Computed values

Q: What does PET-OMAD-S (machine-learned potential) give for rock-salt thallium(I) bromide (Fm-3m)?
A: The volume is 35.2 Å³ per atom.
As measured, TlBr (Pm-3m) has a volume of 31.52 Å³/atom (diffraction).

Task: estimate the GGA-PBE result for Li2BC2 (I4/mmm).
Answer: density of states within about 0.2 eV of the Fermi level 0.285 states/eV per atom